DFT results

FeNi2 (No. 65), -1.5% biaxial strain in the (100) plane by EAM (force field) -> energy relative to the unstrained cell 6.373 meV/atom, mean in-plane stress, positive in tension -7.046 GPa
CuZnO2 (No. 115), +3% biaxial strain in the (001) plane by GGA-PBEsol -> density of states within about 0.2 eV of the Fermi level 0.602 states/eV per atom
diniobium pentoxide (No. 8) by r2SCAN meta-GGA (remark: doubtful) -> electron effective mass 2.61 electron masses; vs observed: Nb2O5 (α): electron mass 4 m_e (oxygen-deficient, n-type, Seebeck effect)
CrNiSe2 (No. 164), at 5 GPa by GGA-PBE -> density of states within about 0.2 eV of the Fermi level 0.580 states/eV per atom, mean Fermi velocity 3.307 10⁵ m/s, spin polarisation near the Fermi level 52.73 %, largest spin moment on one atom 2.665 μB
Pd3In5Al (No. 156) by GGA-PBEsol (remark: doubtful: the k-mesh, or the interpolation on it, may be too coarse) -> lattice constant a 4.391 Å, lattice constant c 11.12 Å
CaCd2Sb2 (No. 164) by GGA-PBE -> volume 29.5 Å³ per atom; vs observed: volume 28.44 Å³/atom (diffraction)
Ti2Ga (No. 194) by DFT-LDA -> lattice constant a 4.430 Å, lattice constant c 5.309 Å, density 6.089 g/cm³, mean distance to the nearest neighbour 2.590 Å, shortest distance from Ga to its first shell of neighbours 2.558 Å, longest distance from Ga to its first shell of neighbours 2.882 Å; vs observed: a = 4.51 Å (NiAs type)
La4B2N5 (No. 12), -0.8% uniaxial strain along [100] by CHGNet 0.3.0 (machine-learned potential) -> volume 15.1 Å³ per atom
Mg6SeSTe4 (P3) by SevenNet-l3i5 (machine-learned potential) -> shear modulus (Hill average) 14.09 GPa, Young's modulus (Hill average) 37.30 GPa, elastic constant C11 55.93 GPa, elastic constant C12 28.67 GPa, elastic constant C13 22.97 GPa, elastic constant C33 56.58 GPa
cobalt monoselenide (No. 194), -1.2% uniaxial strain along [0001] by r2SCAN meta-GGA (remark: doubtful) -> mean Fermi velocity 2.924 10⁵ m/s
SnSiGe2O8 (No. 2), +0.5% biaxial strain in the (001) plane by GW (G₀W₀@PBE) -> calculated band gap 3.86 eV
Al12P6BiSb4As (No. 8) by MACE-MPA-0 (machine-learned potential) -> shear modulus (Hill average) 28.87 GPa, Young's modulus (Hill average) 76.18 GPa, Poisson's ratio (Hill average) 0.319, longitudinal speed of sound in a polycrystal 5.471 km/s, transverse speed of sound in a polycrystal 2.819 km/s, elastic Debye temperature 324.1 K
chalcopyrite CuAlS2 (I-42d) by HSE06 hybrid DFT -> calculated band gap 3.12 eV; vs observed: band gap 3.4 eV
YSe2VO8 (Aem2) by r2SCAN meta-GGA -> largest spin moment on one atom 0.000 μB
zinc tin nitride (No. 187) by PBE+D3(BJ) -> volume 14.8 Å³ per atom
elemental tin (No. 227), at 8 GPa by GGA-PBEsol -> lattice constant a 6.234 Å, density 6.509 g/cm³, mean distance to the nearest neighbour 2.699 Å, mean distance from the Sn site to its 4 nearest neighbours 2.699 Å; vs observed: Sn (α (grey, cubic), Fd-3m) at ambient pressure: a = 6.49 Å; Sn (α, Fd-3m) at ambient pressure: density 5769 kg/m³ (293 K)
Hf2Zr3Ti2N7 (C2/m), -2% uniaxial strain along [001] by SevenNet-0 (machine-learned potential) -> volume 11.3 Å³ per atom
Cu2CN2 (No. 139), -2.25% biaxial strain in the (100) plane by B3LYP -> calculated smallest direct gap 3.175 eV
Sc4Fe2InAl (No. 47), -2.4% biaxial strain in the (010) plane by MACE-MPA-0 (machine-learned potential) -> energy relative to the unstrained cell 10.93 meV/atom, mean in-plane stress, positive in tension -4.063 GPa
HfGe3O8 (Immm), on the lattice of HfTi3O8 by HSE06 hybrid DFT -> calculated band gap 2.58 eV
InGaSSe, 2D form, -1.5% biaxial strain in its plane by DFT-LDA -> lowest optical phonon at the zone centre (negative if imaginary) 52.12 cm⁻¹
vacancy-ordered double perovskite Cs2SnCl6 (Fm-3m) by r2SCAN meta-GGA -> volume 32.0 Å³ per atom; vs observed: volume 30.77 Å³/atom (diffraction)
Li3Cd (No. 225) by GGA-PBEsol (remark: without LO-TO splitting) -> highest zone-center phonon 354 cm⁻¹
Co4Pd3Ni (No. 38) by LAK (remark: doubtful: it includes the strain energy of another functional's geometry) -> formation energy 0.11 eV per atom